{"formula": "rock-salt CaO", "sg": "Fm-3m", "case": "at 4 GPa", "experimental value": "CaO (Fm-3m) at ambient pressure: volume 13.97 Å³/atom (293 K, diffraction)", "xc": "CAM-B3LYP", "volume [Å³ per atom]": 13}